First-principles data

When fluorite europium(II) fluoride is calculated with vdW-DF2 (remark: without LO-TO splitting), the highest Γ-point phonon frequency is 268 cm⁻¹.

When hedenbergite (CaFeSi2O6) is calculated with vdW-DF2, the length of lattice vector a is 10.089 Å, the b-axis length is 9.128 Å, the lattice parameter c is 5.326 Å and the angle between the a and c axes is 104.04 °. As measured, it has a = 9.843, b = 9.007, c = 5.24 Å (1.4 K, powder neutron diffraction, on the paper's own axes).

When D024 HfPd3 (space group P63/mmc, #194) is calculated with PET-OMat (a learned potential that was trained on PBE), at its own relaxed structure and not DFT's, the average volume per atom is 16.1 A^3/atom. Measurements on HfPd3 (P63/mmc) find a volume of 15.57 Å³/atom (diffraction).

We ran DFT-LDA on Cu3CdTi4O12 (space group Im-3, #204) and found that its length of lattice vector a is 7.289 Å. In experiments on it, a = 7.384 Å (ceramic).